Calculated properties

Li2ZnGeSe4 in I-4 by DFT (r2SCAN) → bulk modulus 38 GPa
CsAlO2 (caesium aluminate) in Fd-3m by an optimally tuned hybrid with spin-orbit coupling → calculated band gap 7.56 eV
Bi2Te2Se in R-3m by HSE06+D3 → calculated band gap 0.39 eV [observed: band gap 0.3 eV (kawazulite, rhombohedral tetradymite-type, single crystal, 295 K, infrared reflectance with Kramers-Kronig analysis)]
PrNdSb2 in R-3m by r²SCAN, from the optical spectrum → plasma energy of the free electrons 2.31 eV
thallium zinc gallium oxide (TlZn3GaO6) in R3m, (11-20) surface plane by DFT (r2SCAN) → ionization potential 5.87 eV
magnesium cadmium tin phosphide (MgCdSn2P4) in I-4, temperature: 300, mass of: Mg, mass: 112.4 by Boltzmann equation in r²SCAN, with Mg's mass set to 112.4 → mean lattice thermal conductivity at 300 K by the Boltzmann equation in r2SCAN, with one element's mass changed 20.42 W/(m K), lattice thermal conductivity in its best direction at 300 K by the Boltzmann equation in r2SCAN, with one element's mass changed 21.23 W/(m K), lattice thermal conductivity in its worst direction at 300 K by the Boltzmann equation in r2SCAN, with one element's mass changed 20.01 W/(m K), ratio of the best direction's lattice thermal conductivity to the worst's at 300 K by the Boltzmann equation in r2SCAN, with one element's mass changed 1.06, mean lattice thermal conductivity with one isotope of each element at 300 K by the Boltzmann equation in r2SCAN, with one element's mass changed 21.86 W/(m K), mean width of the phonons, as a share of their frequency, at 300 K by the Boltzmann equation in r2SCAN, with one element's mass changed 0.42 %
Rh in Fm-3m by DFT (r2SCAN) → resistivity at 300 K 4.6 μΩ cm [observed: resistivity 4.3 μΩ cm (polycrystal, 273 K, handbook value)]
barium cadmium germanide (Ba2CdGe3) in Fmmm by DFT (r2SCAN) → bulk modulus under hydrostatic pressure 41 GPa, highest vibration at Γ, without the longitudinal shift 226 cm⁻¹
ScIr2Si2 in I4/mmm by DFT (r2SCAN) → root-mean-square Fermi velocity 5.51 10⁵ m/s, plasma frequency along a 3.91 eV, plasma frequency along b 3.91 eV, plasma frequency along c 5.44 eV
palladium germanide (Pd2Ge) in I4/mmm, (001) surface plane by DFT (r2SCAN) → work function 4.75 eV
intermetallic Mn5Co(100) surface in Cmmm by DFT (r2SCAN) → surface energy 1.74 J/m²
tungsten nitride (W5N6) in P63/mcm by r²SCAN+rVV10 → volume 10.4 Å³ per atom